First-principles data

CoAs2 (Pnnm)
functional: WC
mean atomic volume: 15.4 Å³/atom
experimental value: CoAs2 (P21/c): volume 15.42 Å³/atom (diffraction)

ordered RuGe0.5Si0.5 (P21, #4), -1.6% [010] uniaxial strain
functional: PBE
mean atomic volume: 13.9 Å³/atom

SnCdS2 (P4/mmm, #123)
functional: MACE-MPA-0 (machine-learned potential)
mean atomic volume: 22.9 Å³/atom

CdZnTiSe4 (I-4, #82), (001)-plane biaxial strain: +3%
functional: PBEsol
mean atomic volume: 25.7 Å³/atom

HgCd3S4 (Pm), at 4.5 GPa
functional: LDA
mean atomic volume: 23.0 Å³/atom

LaMnZn2 (P4/mmm), spins ferromagnetic
functional: PBEsol
mean atomic volume: 18.3 Å³/atom

Cd4SnS3Te2 (I4mm)
functional: SevenNet-l3i5 (machine-learned potential)
remark: doubtful: it relaxed to a cell whose proportions differ from the given one's by over 8%
mean atomic volume: 25.8 Å³/atom

CdZnO2 (P3m1)
functional: LDA
mean atomic volume: 13.4 Å³/atom

TaWMo2Si8 (Pmmm), -0.75% biaxial strain in the (100) plane
functional: r2SCAN
mean atomic volume: 13.5 Å³/atom

In3B5As8 (Pm, #6)
functional: PET-MAD-S 1.6 (machine-learned potential)
mean atomic volume: 19.7 Å³/atom

Hf3Si3N8 (R3, #146), +1.5% [1-100] uniaxial strain
functional: PBEsol
mean atomic volume: 11.5 Å³/atom

HfTa2CN2 (P3m1, #156)
functional: AM05
mean atomic volume: 10.9 Å³/atom